At the r2SCAN+rVV10 level, C22H20N2O8 [P-1] shows a DOS effective mass md* of the conduction band of 4.9 m₀, an effective density of states in the conduction band at 300 K of 2.8e+20 cm⁻³, an energy difference between the first and second conduction bands of 0.01 eV, a hole effective mass mh* of 8.8 m₀, a m*_DOS,h of 12 m₀ and an effective valence band density of states (300 K) of 1.1e+21 cm⁻³.
At the r2SCAN level, BaRhSn [C2/m] shows an average interband contribution to Im(ε) in the 800–2500 nm range of 23.
According to r2SCAN, SnCu8Mg3 [R3m] has a hyperbolic bandwidth of 0.00 eV and an average interband contribution to Im(ε) in the 800–2500 nm range of 48.
According to r2SCAN, Sn4NiCa [Cmcm] has an absorptive part of the interband relative permittivity at 3 eV of 15 and an absorptive part of the interband relative permittivity at 5 eV of 6.1.
According to r2SCAN+rVV10 shifted to the HSE06 gap, NaSb2 [C2/m] has an index of refraction at 589 nm for light polarized 7° from the c-axis of 3.79, a refractive index at 589 nm nearly normal to the bc plane of 4.63 and a real part of the refractive index for E ∥ b at 589 nm of 5.15.
At the r2SCAN level, Ga4Pt4Sr3 [Immm] shows a CIE L* of 80, a CIELAB red-green coordinate a* of -2, a CIELAB yellow-blue coordinate b* of 8 and a chroma (C*ab) of 8.
At the r2SCAN level, AlNi2Si2 [P-3m1] shows a compression modulus of 170 GPa.
At the r2SCAN level, Au2YCa [P4/mmm] shows an Y 4d electron count per atom (filled states) of 2.3, an yttrium 4d band centre (filled states only, Fermi level at zero) of -2.40 eV, an Au 5d electron count per atom (filled states) of 9.7 and a gold 5d band centre (filled states only, Fermi level at zero) of -4.85 eV.
According to r2SCAN+rVV10, CaSr4S5 [I4/mmm] has a compression modulus of 56 GPa.
According to r2SCAN+U, Ac2ScCrO6 [P21/c] has an average electron effective mass of 1.20 m₀.
At the r2SCAN level, barium pyroborate (Ba2B2O5) [Immm] shows an average electron effective mass of 0.58 m₀.
According to r2SCAN+rVV10 shifted to the HSE06 gap, Pb2LiKBr6 [R3] has a direct-transition absorption onset at α = 1 × 10⁴ cm⁻¹ of 3.74 eV, a calculated absorption onset energy minus bandgap of 0.11 eV, a direct-transition absorption onset at α = 10 × 10⁴ cm⁻¹ of 4.04 eV, an absorption coefficient at 589 nm from direct transitions of 0.00 per μm and a maximum theoretical PV efficiency for a 0.5-micrometer-thick absorber (direct absorption only) of 0.4 %.
According to r2SCAN, ScLaNaSbO6 [Pc] has a ⟨V_Bader⟩(Na) of 8.4 Å³, a ⟨V_Bader⟩(La) of 17.8 Å³, a ⟨V_Bader⟩(Sc) of 8.2 Å³, a ⟨V_Bader⟩(Sb) of 8.7 Å³ and a ⟨V_Bader⟩(O) of 13.8 Å³.
According to r2SCAN, In8PdCe2 [P4/mmm] has a magnetic moment per atom of 0.0 μB per atom.
According to r2SCAN, Rh4NbMg3 [I4/mmm] has a Nb 4d electron count per atom (filled states) of 4.1, a niobium 4d band centre (filled states only, Fermi level at zero) of -3.28 eV, a Rh 4d electron count per atom (filled states) of 8.6 and a rhodium 4d band centre (filled states only, Fermi level at zero) of -2.55 eV.
According to r2SCAN+U, CrAg2F6 [P42/mnm] has a d(log moment)/d(log volume) of -0.56 and a B of 75.3 GPa.
At the r2SCAN+rVV10 level, C9H12N2O5 [P21] shows a N 2p electron count per atom (filled states) of 3.9 and a band center ε_2p − E_VBM of occupied N states of -6.00 eV.
At the r2SCAN+U shifted to the HSE06 gap level, WFe2Ba3O9 [P-3m1] shows a long-wavelength refractive index of 2.21, an optical permittivity ε_opt of 4.87, an index of refraction at 589 nm of 2.29, a long-wavelength birefringence of 0.024, a Δn at 589 nm of 0.031 and an Abbe number of 19.
According to r2SCAN+U, Mn3Cr(PO4)6 [R3] has a K/μ of 1.38, a longitudinal elastic wave velocity (vl) of 6.76 km s⁻¹, a transverse speed of sound of 4.11 km s⁻¹, an average speed of sound of 4.54 km s⁻¹, a θ_Debye of 592 K and an amorphous limit of the lattice thermal conductivity of 1.6 W m⁻¹ K⁻¹.
At the r2SCAN level, the 99Ru Mössbauer spectrum of OsRuRbO6 [Imma] shows a Ru IS vs. Ru metal of -0.03 mm/s, a quadrupole coupling eQV_zz at the Ru site of -0.33 mm/s, an electric field gradient (EFG) Vzz at ruthenium nuclei of -4.22 ×10²¹ V/m² and an EFG asymmetry (Ru) of 0.22.
At the r2SCAN level, Pu2CuBaN4 [Cmcm] shows a DOS at EF of 0.18 per eV per atom.
Experiment gives CsAu (Pm-3m) an optical gap of 2.6 eV (optical absorption). At the HSE06 level, B2 cesium auride shows a calculated energy gap of 1.2 eV.
At the r2SCAN+U level, PuSrRb2Br8 [P-1] shows a net magnetization of 0.099 T.
At the r2SCAN level, MoWTa4 [P4/mmm] shows an absorption cross section per unit volume of a small sphere in water from 400 to 700 nm of 12 μm²/μm³ and an absorption cross section per unit volume of a small sphere in water from 700 to 1350 nm of 5.3 μm²/μm³.